- MoWRu5Cu (space group #38): DFT-HSE06 calculated band gap 0.00 eV
- Ag2Se2S (space group #12): SG4 calculated band gap 0.00 eV
- IrSn4 (space group #125): rev-vdW-DF2 calculated band gap 0.00 eV; vs experiment: IrSn4 (I41/acd): band gap = 0 eV (a metal, no gap)
- Mg3Sc4Ru (space group #123): DFT-r2SCAN calculated band gap 0.00 eV
- (110)-oriented TaPd surface (space group #123), 3.9 Å thick: DFT-HSE06 calculated band gap 0.00 eV
- ordered Mg0.6Hg0.4Se (space group #119): HISS calculated band gap 1.75 eV
- LiAgCdGeSe3Te (space group #1): DFT-HSE06 calculated band gap 1.44 eV
- (110)-oriented La2RhSn4 surface (space group #38), 6.5 Å thick: HSE12s calculated band gap 0.00 eV
- Pd5Se4 (space group P21/c): HISS calculated band gap 0.00 eV
- imiterite (Ag2HgS2) (space group #14): HSE12s calculated band gap 1.58 eV
- CuTeSeCl (space group #14), 2D form, 1L: r2SCAN+D4 calculated band gap 1.14 eV
- RuAg2SOF4 (space group #8): DFT-HSE06 calculated band gap 0.80 eV